Computed values

At the SCAN level, the (110) surface of half-Heusler ZrCoBi (film thickness 11.0 Å) shows a calculated E_g of 0.25 eV.

At the HSE03 level, Zr3Te2S (R32) (remark: doubtful: the step to a band edge, which was taken from another method's bands, may not hold here) shows a calculated E_g of 0.00 eV.

At the HSE06@PBE level, Al2AsSb (R3m) shows a calculated E_g of 0.96 eV.

According to HSE06@PBE, the (100) surface of Li2CaSiO4 (I-42m) (7.6 Å film) has a calculated E_g of 5.37 eV.

According to vdW-DF-C09, InAlSbAs (P3m1) has a calculated E_g of 0.00 eV.

According to GGA-PBE, cobalt ditelluride (CoTe2) (Pa-3) has a calculated E_g of 0.00 eV. In the lab, CoTe2 (Pnnm) shows a band gap of 0 eV (a metal, no gap).

According to GGA-PBEsol, the (110) surface of ZrTiN2 (P4/mmm) (film thickness 6.7 Å) has a calculated E_g of 0.00 eV.

According to GGA-PBE, the (110) surface of zinc-blende cadmium(II) telluride (F-43m) (film thickness 16.1 Å) has a calculated E_g of 1.18 eV. Measurements on bulk CdTe (cubic, F-43m) find a band gap of 1.45 eV.